Computed values

Within LDA (VWN), CaCuAl (#139) is found to have an average DOS within approximately ±0.2 eV of the Fermi level of 0.369 states/eV per atom.
Within r2SCAN+D3(BJ), Te2Se (P63mc) (at 6 GPa) is found to have a relative volume variation of -12.50 %.
TlMgInCl<sub>6</sub> (#149) was studied in DFT-PBEsol (remark: without LO-TO splitting), where its highest-frequency Γ mode without LO–TO splitting equals 287 cm-1.
Within DFT-PBEsol, cadmium nitride (Cd<sub>3</sub>N<sub>2</sub>) (#164) (on the lattice of Ca3N2) is found to have a wavenumber of the lowest-lying optical phonon at the Brillouin zone centre (negative if imaginary) of -135.4 cm-1.
Within PET-OMat-S (machine-learned potential), ordered InAs<sub>0.75</sub>Sb<sub>0.25</sub> (#156) is found to have a formation energy per atom of -0.2 eV/atom.
Y<sub>6</sub>AlSnC<sub>2</sub> (#225) was studied in DFT-HSE06 (remark: without LO-TO splitting), where its highest-frequency Γ mode without LO–TO splitting equals 499 cm-1.
Within SOGGA, Nb4B2SnSe (P-6m2) is found to have a formation energy per atom of -0.7 eV/atom.
Within DFT-HSE06, Li<sub>2</sub>CdI<sub>4</sub> (#111) (-1.2% biaxial strain in the (001) plane) is found to have a calculated E<sub>g</sub> of 3.6 eV.
Within PBEsol+SOC, AgMgSn (#107) (on the lattice of AgInSn) (remark: doubtful) is found to have an average Fermi velocity of 9.717 10⁵ m/s.
Within DFT-HSE06, MgYAu2Cd2 (P-3m1) (+1% biaxial strain in the (0001) plane) (remark: without LO-TO splitting) is found to have a highest-frequency Γ mode without LO–TO splitting of 231 cm-1.
Zr3W2AlC2 (P3m1) was studied in DFT-HSE06, where its calculated E<sub>g</sub> equals 0.0 eV.
ScHf<sub>4</sub>N<sub>4</sub> (#87) was studied in r2SCAN-L, where its volume equals 13 Å^3/atom.
Ti<sub>6</sub>LiAs<sub>2</sub> (#189) was studied in DFT-PBEsol, where its average DOS within approximately ±0.2 eV of the Fermi level equals 0.994 states/eV per atom, its Hill shear modulus equals 71.76 GPa, its Hill Young's modulus E<sub>H</sub> equals 181.3 GPa, its elastic stiffness constant C<sub>11</sub> equals 227.3 GPa, its elastic stiffness constant C<sub>12</sub> equals 81.21 GPa and its elastic stiffness constant C<sub>13</sub> equals 92.67 GPa.
Within rVV10, Sn<sub>2</sub>P<sub>2</sub>Te<sub>5</sub> (#164) is found to have a formation energy per atom of 0.0 eV/atom.
Within HSE12s+SOC, Ba<sub>3</sub>SnS<sub>4</sub> (#25) is found to have a volume of 31 Å^3/atom.
Within DFT-PBEsol, TiTaNbAl (#216) is found to have an average DOS within approximately ±0.2 eV of the Fermi level of 0.873 states/eV per atom, an average Fermi velocity of 3.007 10⁵ m/s, a Hill shear modulus of 48.70 GPa, a Hill Young's modulus E<sub>H</sub> of 132.8 GPa, an elastic stiffness constant C<sub>11</sub> of 202.0 GPa and an elastic stiffness constant C<sub>12</sub> of 142.3 GPa.
Within DFT (LDA), Co<sub>2</sub>Al<sub>3</sub>RuCu<sub>2</sub> (#107) (remark: doubtful: it includes the strain energy of another functional's geometry) is found to have a formation energy per atom of -0.2 eV/atom.
Within DFT-r2SCAN, PtTa<sub>2</sub>S<sub>4</sub>Se<sub>2</sub> (#12) is found to have an average DOS within approximately ±0.2 eV of the Fermi level of 0.154 states/eV per atom.
Within DFT-PBEsol, o-hafnia (#29) is found to have a volume of 11 Å^3/atom. Measurements on HfO2 (P21/c) find a volume of 11.53 Å³/atom (diffraction).
ScPt<sub>2</sub>Zn (#139) (-2.25% uniaxial strain along [100]) was studied in DFT-PBEsol, where its average DOS within approximately ±0.2 eV of the Fermi level equals 0.297 states/eV per atom, its average Fermi velocity equals 7.293 10⁵ m/s, its ΔE vs. the undeformed cell equals 3.289 meV/atom and its uniaxial stress σ (positive in tension) equals -2.760 GPa.
Within rVV10, GeZr<sub>4</sub>S<sub>3</sub>Se<sub>7</sub> (#156) (on the lattice of HfZr4S3Se7) (remark: without LO-TO splitting) is found to have a highest-frequency Γ mode without LO–TO splitting of 301 cm-1.
RbLiZnO2 (I-4m2) was studied in DFT-r2SCAN, where its volume equals 14 Å^3/atom.
FrAgF<sub>5</sub> (#12) (+2% biaxial strain in the (010) plane) was studied in DFT-HSE06, where its average DOS within approximately ±0.2 eV of the Fermi level equals 0.060 states/eV per atom.
Rb<sub>2</sub>NaGaI<sub>4</sub> (#10) (at 4 GPa) was studied in B3LYP, where its calculated E<sub>g</sub> equals 4.0 eV.